Simulation summary

orthorhombic AlB₃N₃P (space group Pmm2); PBE+D3(BJ); energy of formation: -0.55 eV per atom
cubic InAs (space group F4̄3m), -1.5% uniaxial strain along [111]; GFN1-xTB (tight binding); energy relative to the unstrained cell: 0.938 meV/atom; uniaxial stress, positive in tension: -0.713 GPa
rhombohedral AgBiF₄ (space group R3̄m); PET-MAD-S 1.6+D3(BJ) (machine-learned potential); volume: 15.3 Å³ per atom
Al3P2As (space group P3m1); DFT-PBE; hole mass (harmonic mean over directions): 0.315 m_e
α-cristobalite SiO2 (space group P41212); DFT (r2SCAN) (remark: doubtful: it includes the strain energy of another functional's geometry); energy relative to the P3221 structure: 8.81 meV/atom
rutile TiO₂, at 6 GPa; PW91; calculated smallest direct gap: 1.847 eV [experiment: TiO2 (rutile, P42/mnm) at ambient pressure: smallest direct gap = 3.2 eV]
SnPtSe₄, isolated sheet, -1.2% biaxial strain in its plane; DFT-PBEsol; ionization potential: 5.36 eV
Mo6SbS8 (space group R-3), +1.5% biaxial strain in the (0001) plane; CHGNet 0.3.0 (machine-learned potential); energy relative to the unstrained cell: 1.162 meV/atom; mean in-plane stress, positive in tension: 0.606 GPa
HfSTe, isolated sheet, +2% biaxial strain in its plane; DFT-PBE; lowest optical phonon at the zone centre (negative if imaginary): 83.33 cm⁻¹
HfO2 (space group Pca21); DFT-PBE; volume: 11.4 Å³ per atom [experiment: HfO2 (P21/c): volume = 11.53 Å³/atom (diffraction)]
TiTeSe (space group P3m1), on the lattice of PdTeSe; rev-vdW-DF2; mean Fermi velocity: 2.184 10⁵ m/s
trigonal ordered ZnSe₀.₅Te₀.₅ (space group P3m1); MACE-MPA-0 (machine-learned potential); shear modulus (Hill average): 21.70 GPa; Young's modulus (Hill average): 56.68 GPa; elastic constant C11: 79.69 GPa; elastic constant C12: 38.82 GPa; elastic constant C13: 26.36 GPa; elastic constant C33: 95.38 GPa
lonsdaleite Si; DFT-PBEsol; bulk modulus: 94 GPa [experiment: Si (cubic diamond, Fd-3m): bulk modulus = 98 GPa (298 K)]
hexagonal Cs₃AuTe (space group P6₃/mmc); rSCAN; hole mass (harmonic mean over directions): 2.929 m_e
monoclinic Ni₃Cu₃Sn₂ (space group Pm); PET-OMat-S (machine-learned potential); volume: 13.6 Å³ per atom
half-Heusler TiNiGe (space group F-43m); PW91; energy of formation: -0.70 eV per atom